Calculated properties

CuPt-type In0.5Al0.5P, -1% biaxial strain in the (0001) plane | GLLB-SC | calculated smallest direct gap: 2.720 eV [observed: In0.5Al0.5P (alloy, F-43m): smallest direct gap 2.61 eV (film, 6e+17 carriers per cm³, p-type cladding layer in laser structure, photoreflectance)]
YCoIn2 [Cmcm] | HSE06 | density of states within about 0.2 eV of the Fermi level: 0.542 states/eV per atom
cubic perovskite CaSnO3 [Pm-3m] | PBEsol (remark: without LO-TO splitting) | highest zone-center phonon: 741 cm-1
ordered Ti0.5Zr0.5C [R-3m] | HSE06 | lowest optical phonon at the zone centre (negative if imaginary): 218.1 cm⁻¹
AsCaMg2P [P3m1] | PBEsol | elastic constant C13: 28.84 GPa | elastic constant C33: 93.11 GPa | elastic constant C44: 45.32 GPa | Poisson's ratio (Hill average): 0.211 | longitudinal speed of sound in a polycrystal: 6.131 km/s | transverse speed of sound in a polycrystal: 3.711 km/s
CaO3Pd [Cmcm] | LDA (remark: doubtful: it includes the strain energy of another functional's geometry) | formation energy: -1.9 eV/atom
CuLaS2 [Pmma] | r2SCAN | volume: 25 Å³/atom [observed: CuLaS2 (P21/c): volume 20.86 Å³/atom (diffraction)]
SnH4 [C2/c], at 1 GPa | rVV10 | volume: 13 Å³/atom
Au3In2P5 [R3m] | HISS | calculated band gap: 0.0 eV
Co2FeAl [Fm-3m], +1.5% uniaxial strain along [111] | r2SCAN | lattice constant a: 5.677 Å | density: 7.289 g/cm³ | mean distance to the nearest neighbour: 2.448 Å | shortest distance from Al to its first shell of neighbours: 2.449 Å | longest distance from Al to its first shell of neighbours: 2.485 Å | mean transverse strain: -0.284 % [observed: unstrained Co2FeAl (Heusler, Fm-3m): a = 5.73 Å]
CuMo2Ti2 [I4/mmm] | PET-OMat-S (machine-learned potential) | bulk modulus: 160 GPa
CsKSe [P4/nmm] | HSE06 | calculated band gap: 2.9 eV
RuSnZr [P-62m] | PBEsol | elastic constant C33: 211.0 GPa | elastic constant C44: 85.06 GPa | Poisson's ratio (Hill average): 0.375 | longitudinal speed of sound in a polycrystal: 4.924 km/s | transverse speed of sound in a polycrystal: 2.200 km/s | elastic Debye temperature: 280.3 K
hexagonal GeSb4Te7 [P-3m1] | rVV10 | volume: 33 Å³/atom
AsMo3P2 [R32] | LAK (remark: doubtful: it includes the strain energy of another functional's geometry) | formation energy: -0.5 eV/atom
As2CaMgRb2 [P-4m2] | PET-OMat-S (machine-learned potential) | lowest optical phonon at the zone centre (negative if imaginary): 58.65 cm⁻¹ | mean lattice thermal conductivity at 300 K: 1.157 W/(m K) | lattice thermal conductivity across the c axis at 300 K: 1.370 W/(m K) | lattice thermal conductivity along the c axis at 300 K: 0.733 W/(m K) | mean lattice thermal conductivity at 300 K with a single isotope of each element: 1.166 W/(m K)
titanium carbide [P-6m2] | HSE06 (remark: without LO-TO splitting) | highest zone-center phonon: 413 cm-1
Hf4N [Pm-3m], -0.75% uniaxial strain along [001] | PBEsol | density of states within about 0.2 eV of the Fermi level: 0.843 states/eV per atom | energy relative to the unstrained cell: 0.582 meV/atom | uniaxial stress, positive in tension: -1.475 GPa
S3TeTiW [P3m1] | r2SCAN | magnetic moment: 0.0 μB/atom
AlCuNiPd [I-4m2] | HSE12 | calculated band gap: 0.0 eV
Zr5Cr [P4/mmm] | PBEsol | magnetic moment: 0.2 μB/atom
NiPtSi [P3m1] | HSE06 | calculated band gap: 0.0 eV [observed: NiPtSi (P-62m): band gap 0 eV (metallic, no gap)]
Ga6BAs7 [R3m] | r2SCAN | lowest optical phonon at the zone centre (negative if imaginary): 38.31 cm⁻¹
AgInMg2Te4 [I-42m] | PBEsol | hole mass (harmonic mean over directions): 0.258 m_e | shear modulus (Hill average): 12.56 GPa | Young's modulus (Hill average): 34.07 GPa | elastic constant C11: 50.35 GPa | elastic constant C12: 35.37 GPa